Simulation summary

crystal	symmetry	lab value	theory	remark	result
alpha-lithium aluminate	R-3m, rhombohedral	density = 3.4 g/cm³ (α, theoretical density)	r2SCANh	-	theoretical smallest direct band-gap energy E_g,dir 8.62 eV; ρ 3.45 g cm⁻³; energy above the convex hull of competing phases -85 meV atom⁻¹
tetragonal Zn2SnS4	I-4, tetragonal	-	HSE06 hybrid DFT	-	theoretical smallest direct band-gap energy E_g,dir 2.63 eV; theoretical band gap in the presence of spin-orbit coupling 2.60 eV; ρ 3.94 g cm⁻³; energy above the convex hull of competing phases 40 meV atom⁻¹
monoclinic SrLaMgRuO6	Pc, monoclinic	-	HSE06 hybrid DFT	-	theoretical smallest direct band-gap energy E_g,dir 2.58 eV
ZnTeO3	Pbca	-	HSE06 hybrid DFT	-	theoretical smallest direct band-gap energy E_g,dir 4.91 eV
spinel magnesium thioaluminate	-	MgAl2S4 (Pnma): band gap = 4.33 eV (single crystal, 13 K, optical absorption)	HSE06 hybrid DFT	-	theoretical smallest direct band-gap energy E_g,dir 3.54 eV
monoclinic RbBSe3	P21/c, monoclinic	-	HSE06 hybrid DFT	-	theoretical smallest direct band-gap energy E_g,dir 2.63 eV; theoretical band gap in the presence of spin-orbit coupling 2.52 eV
rhombohedral CsBeCl3	R3m, rhombohedral	-	HSE06 hybrid DFT	-	theoretical smallest direct band-gap energy E_g,dir 7.01 eV; theoretical band gap in the presence of spin-orbit coupling 6.64 eV
MnFe2Cl8	C2/m	-	r2SCAN+U+rVV10	-	theoretical smallest direct band-gap energy E_g,dir 0.79 eV
monoclinic Sr2GaGeP	P21/m, monoclinic	-	r2SCANh	-	theoretical smallest direct band-gap energy E_g,dir 1.07 eV; ρ 4.07 g cm⁻³; energy above the convex hull of competing phases 35 meV atom⁻¹
monoclinic Rb2ZrTe3	P21/c, monoclinic	-	HSE06 hybrid DFT	-	theoretical smallest direct band-gap energy E_g,dir 0.81 eV
CuMg2GaSe4	I-42m	-	r2SCAN meta-GGA	-	theoretical smallest direct band-gap energy E_g,dir 1.43 eV
orthorhombic K2Pd3S4	Fddd, orthorhombic	-	HSE06 hybrid DFT	-	theoretical smallest direct band-gap energy E_g,dir 2.26 eV
orthorhombic dysprosium(III) selenide (Dy2Se3)	Pnma, orthorhombic	-	HSE06+D3	4f levels left out	theoretical smallest direct band-gap energy E_g,dir 0.78 eV
wurtz-stannite copper cadmium tin sulfide	-	Cu2CdSnS4 (I-42m): band gap = 1.41 eV	HSE06 hybrid DFT	-	theoretical smallest direct band-gap energy E_g,dir 1.16 eV
AlAsO3	Pnma	-	HSE06 hybrid DFT	-	theoretical smallest direct band-gap energy E_g,dir 4.94 eV
monoclinic Ca3Se2S	Cc, monoclinic	-	HSE06 hybrid DFT	-	theoretical smallest direct band-gap energy E_g,dir 4.15 eV; theoretical band gap in the presence of spin-orbit coupling 4.05 eV
orthorhombic Na2PdS2	Cmc21, orthorhombic	-	HSE06+D3	-	theoretical smallest direct band-gap energy E_g,dir 2.68 eV; ρ 3.87 g cm⁻³; energy above the convex hull of competing phases -33 meV atom⁻¹
Ca3UN4	I4/mmm	-	r2SCAN meta-GGA	-	theoretical smallest direct band-gap energy E_g,dir 1.67 eV
triclinic ZnNi3B4O10	P1, triclinic	-	r2SCAN+U	-	theoretical smallest direct band-gap energy E_g,dir 4.11 eV
alpha-zinc orthovanadate	-	band gap = 2.96 eV (powder, UV-vis absorption edge with integrating sphere), density = 5000 kg/m³, or 5 g/cm³	r2SCAN0	-	theoretical smallest direct band-gap energy E_g,dir 5.66 eV; ρ 4.99 g cm⁻³; energy above the convex hull of competing phases 2 meV atom⁻¹
rhombohedral LaGaTe2	R-3m, rhombohedral	-	r2SCANh	-	theoretical smallest direct band-gap energy E_g,dir 2.08 eV; theoretical band gap in the presence of spin-orbit coupling 1.07 eV; ρ 5.52 g cm⁻³; energy above the convex hull of competing phases 145 meV atom⁻¹
SrSmAlO4	I4mm	-	HSE06 hybrid DFT	4f levels left out	theoretical smallest direct band-gap energy E_g,dir 5.21 eV; theoretical band gap in the presence of spin-orbit coupling 4.93 eV
monoclinic BaWN3	C2/m, monoclinic	-	r2SCAN meta-GGA	-	theoretical smallest direct band-gap energy E_g,dir 1.46 eV
MgHg4Te5	I-4m2	-	HSE06 hybrid DFT	-	theoretical smallest direct band-gap energy E_g,dir 0.44 eV; ρ 6.95 g cm⁻³; energy above the convex hull of competing phases 5 meV atom⁻¹
orthorhombic HfSnO4	Cmmm, orthorhombic	-	PBE0	-	theoretical smallest direct band-gap energy E_g,dir 4.90 eV; ρ 8.11 g cm⁻³; energy above the convex hull of competing phases 23 meV atom⁻¹
Sb2SeS2	Pnma	Sb2SeS2 (alloy, Pnma): band gap = 1.42 eV (film, optical transmission)	HSE06+D3	-	theoretical smallest direct band-gap energy E_g,dir 0.57 eV; theoretical band gap in the presence of spin-orbit coupling 0.33 eV; ρ 4.89 g cm⁻³; energy above the convex hull of competing phases 117 meV atom⁻¹
tetragonal hafnium silicate (HfSiO4)	I41/amd, tetragonal	-	HSE06 hybrid DFT	-	theoretical smallest direct band-gap energy E_g,dir 7.66 eV
cubic NaSrHfSbO6	F-43m, cubic	-	HSE06 hybrid DFT	-	theoretical smallest direct band-gap energy E_g,dir 5.44 eV
triclinic GaRh2V3O12	P-1, triclinic	-	r2SCAN+U	-	theoretical smallest direct band-gap energy E_g,dir 1.61 eV
triclinic Mg2V4O9	P-1, triclinic	-	r2SCAN+U	-	theoretical smallest direct band-gap energy E_g,dir 0.14 eV
BaSeF	C2/m	-	HSE06 hybrid DFT	-	theoretical smallest direct band-gap energy E_g,dir 2.98 eV
trigonal hafnium diselenide (HfSe2)	P-3m1, trigonal	smallest direct gap = 2.02 eV (1T, reflectivity), band gap = 1.0 eV (295 K, scanning tunnelling spectroscopy), density = 7.46 g/cm³	HSE06+D3	-	theoretical smallest direct band-gap energy E_g,dir 2.06 eV; theoretical band gap in the presence of spin-orbit coupling 0.66 eV; ρ 7.86 g cm⁻³; energy above the convex hull of competing phases -169 meV atom⁻¹